DFT (LDA) predicts that La₅ScIn₂N₂ [I4/mmm, no. 139] has a volume of 24 Å³/atom.
DFT-r2SCAN gives BePb₂Sn₃Te₆ [C2/m, no. 12] a volume of 32 Å³/atom.
BEEF-vdW predicts that RbAuF₆ [R3̄, no. 148] (remark: without LO-TO splitting) has a highest zone-center phonon frequency of 572 cm-1.
DFT-r2SCAN gives monoclinic HfO₂ (2 GPa) (remark: without LO-TO splitting) a highest zone-center phonon frequency of 788 cm-1. In experiments on HfO2 (P21/c) at ambient pressure, the highest zone-centre phonon is 773 cm⁻¹ (Raman scattering).